Simulation summary

Calculations on orthorhombic VNbO4 (Cmm2) (parallel spin configuration) with LDA yield a computed band gap of 0.0 eV.
Calculations on monoclinic Cu3AsTe4 (Pm) with LDA yield a computed band gap of 0.0 eV.
With rVV10, we obtain for tetragonal V5Se2 (I4/mmm) (+1.5% [100]/[001] shear strain) a computed band gap of 0.0 eV.
Experimentally, ZnTe (sphalerite, F-43m) has a band gap of 2.2 eV. With PBE0, we obtain for ZnTe (P6422) a computed band gap of 1.9 eV.
With r²SCAN+rVV10, we obtain for monoclinic ZrTiS4 (C2/m) a computed band gap of 0.5 eV.
As measured, CdZnSe2 (alloy, F-43m) has a band gap of 2.1 eV (experimental value quoted from Adachi's 2009 compilation). Calculations on orthorhombic CdZnSe2 (Amm2) with PBEsol+SOC yield a computed band gap of 0.0 eV.
Calculations on monoclinic C6H4ClNO (P21) ((100) in-plane biaxial strain of -1%) with HSE06+D3(BJ) yield a computed band gap of 2.1 eV.
Calculations on trigonal AlBN2 (P3m1) with GW (G0W0 from HSE06) yield a computed band gap of 6.1 eV.
With optB88-vdW, we obtain for Pt7Cu (Fm-3m) a computed band gap of 0.0 eV.
Calculations on cubic Ag4SbBi (F-43m) with WC yield a computed band gap of 0.0 eV.
With r2SCAN, we obtain for Co3Ge (P63/mmc) a computed band gap of 0.0 eV.
As measured, PbHfO3 (perovskite, Pbam) has a band gap of 3.4 eV (optical measurement). With HSE06@PBE, we obtain for PbHfO3 (P4mm) a computed band gap of 3.3 eV.
With SOGGA, we obtain for rhombohedral Ca3Ni8Sn (R3m) (at 5 GPa) a computed band gap of 0.0 eV.
In experiments on As2SSe2 (amorphous) at ambient pressure, the optical gap is 1.62 eV (298 K, glass; edge at 15% transmission, 0.178 cm thick (absorption about 8 cm-1), optical transmission). With vdW-DF-cx, we obtain for monoclinic As2SSe2 (C2/m) (at 0.5 GPa) a computed band gap of 0.6 eV.
Calculations on monoclinic TaMo3Se6Te2 (Cm) with HISS yield a computed band gap of 0.0 eV.
With M06-HF, we obtain for wolframite-type ScTaO4 a computed band gap of 12.8 eV.